Simulation summary

RPBE run on Ni4As5 (space group P-6m2), (0001) surface finished: adsorption energy of Cl by RPBE = -0.12 eV
DFT (r2SCAN) run on alpha-titanium finished: volume = 17 Å³ per atom; vs experimental value: volume 17.66 Å³/atom (diffraction)
DFT (r2SCAN) run on PdPtAg (space group Imm2) finished: shear modulus = 54 GPa, Young's modulus = 146 GPa
HSE (33% exact exchange) with Kumagai-Oba correction run on GaSb with 10^18.82 cadmium dopant atoms per cubic centimetre, synthesized at 550 °C with the anion share set to 0.45 finished: acceptor level = 0.0128 eV
DFT (PBE) run on Cu Σ5(310) GB with both Ni and Zr finished: work of separation = 3.25 J/m², segregation energy = -1.09 eV per solute, embrittling potency = -0.619 eV per solute, segregation energy of the least bound solute = -0.375 eV
DFT (PBEsol) run on Re3B (space group Cmcm) finished: magnetic moment = 0.0 μB per atom
PBEsol run on Si: silicon with 1 C, 1 F and 1 H added, and 2 Si removed, structure fbb364 finished: energy from the start = -0.22 eV
DFT (r2SCAN) run on TiN(001) slab with 1 extra Cl, 2 extra H and 1 missing N (model 599807) finished: energy from the start = -0.75 eV